First-principles data

| compound | space group | system | functional | remark | average volume per atom [Å³/atom] | observed |
|---|---|---|---|---|---|---|
| Ga3AlAg4Te8 | C2 | - | SevenNet-l3i5 (machine-learned potential) | - | 32 | - |
| Y4SiO8 | C2/m | pressure: 3 GPa | SevenNet-l3i5 (machine-learned potential) | - | 14 | - |
| AlAu3Sr2Ge4 | P-4m2 | - | PBEsol | - | 21 | - |
| Ne | Im-3m | under biaxial strain of +1% in the (001) plane | rVV10 | doubtful: two programs disagree under rVV10 | 17 | - |
| CaRhIn2 | Cmcm | - | PBEsol | - | 22 | - |
| AlZn2V5 | I4/mmm | - | BEEF-vdW | - | 14 | - |
| Ni3CaSi2 | P6/mmm | - | r²SCAN | - | 14 | - |
| Mg4RbSb3 | P4/mmm | - | r²SCAN | - | 31 | - |
| NiRuVSi3 | R3m | - | r²SCAN | - | 14 | - |
| V2ErRb3O8 | P-3m1 | - | PBEsol | not the ground state | 17 | - |
| body-centered cubic Li | - | - | LDA | - | 19 | volume 21.61 Å³/atom (293 K, diffraction) |
| Sn2Pb5Se7 | Immm | Immm configuration, 43% heteroatomic pairs | PBEsol | - | 28 | - |
| Mg2CdZr | P4/mmm | - | vdW-DF | - | 22 | - |
| Ag2Ir2Ca3SrN2 | Fmmm | - | HSE12s | - | 20 | - |
| NiAs-type BeTe | P63/mmc | at 5 GPa | HSE03 | - | 18 | - |
| Hf2Au2Al3Ga | Fmmm | - | r²SCAN | - | 17 | - |
| MoO2 | Pa-3 | - | r²SCAN | - | 10 | MoO2 (P21/c): volume 10.96 Å³/atom (diffraction) |
| Ti2W | P-1 | - | r²SCAN | - | 16 | - |
| SnPb5S6 | P2/m | - | PET-OMat-S (machine-learned potential) | - | 27 | - |
| Co2Mo2Si3Ge | P4mm | - | r2SCAN+rVV10 | - | 12 | - |
| GaZnNi4Hf2 | P312 | - | PBEsol | - | 14 | - |
| Na6AsPS8 | Pm | -2% uniaxial strain along [001] | r²SCAN | - | 26 | - |
| NiK3O2 | P4_2/mnm | - | SevenNet-0 (machine-learned potential) | - | 22 | NiK3O2 (P41212): volume 21.34 Å³/atom (diffraction) |
| Pt3CoCa2 | C2/m | - | HISS | - | 18 | - |